Calculated properties

PET-OMAD-S (machine-learned potential) gives Cu2PbS4Zn [I-42m] a bulk modulus of 69 GPa.
B3LYP gives Cd3MgSTe3 [R3m] a theoretical smallest direct gap of 1.659 eV.
PBEsol+U predicts that Be2Zn3Se4Te [R3m] (-3% biaxial strain in the (11-20) plane) has a volume of 20.0 Å³ per atom.
vdW-DF3-opt1 gives LaInO3 (lanthanum indate) [P6_3/mmc] (-2% uniaxial strain along [11-20]) a volume of 15.5 Å³ per atom. Experiment gives unstrained LaInO3 (Pnma) a volume of 13.97 Å³/atom (295 K, diffraction).
MACE-MPA-0 (machine-learned potential) gives In2N4ScY [R-3m] (+0.8% uniaxial strain along [0001]) an energy relative to the unstrained cell of 0.482 meV/atom and a uniaxial stress, positive in tension of 1.500 GPa.
DFT (PBEsol) gives Zn7Rh [Fm-3m] a shear modulus (Hill average) of 44.08 GPa, a Young's modulus (Hill average) of 118.3 GPa, an elastic constant C11 of 155.4 GPa, an elastic constant C12 of 109.9 GPa, an elastic constant C44 of 68.48 GPa and a Poisson's ratio (Hill average) of 0.342.
r2SCAN meta-GGA predicts that AlGa2PSb2 [P3m1] (remark: without LO-TO splitting) has a top optical phonon of 360 cm⁻¹.
r2SCAN meta-GGA gives GaInO7Zn4 [P6_3/mmc] (-3.6% biaxial strain in the (11-20) plane) an energy relative to the unstrained cell of 20.86 meV/atom and a mean in-plane stress, positive in tension of -7.566 GPa.
DFT (PBEsol) predicts that SnV [P6/mmm] has a resistivity times mean free path, ρλ (along c) of 32.03 10⁻¹⁶ Ω m².
DD-RSH-CAM gives Cs2SeF2Cl4 [I4/mmm] (+1.5% uniaxial strain along [110]) a theoretical smallest direct gap of 5.238 eV.
HSE06 hybrid DFT predicts that Br6PRb [C2/m] has a shortest distance from Br to its first shell of neighbours of 2.327 Å and a longest distance from Br to its first shell of neighbours of 2.359 Å.
r²SCAN+D3(BJ) gives AuGaSSe [C2] a highest zone-centre vibration of the computed cell of 364.3 cm⁻¹ and an energy of mixing from AuGaSe2 and AuGaS2 in the I-42m structure of -2.026 meV/atom.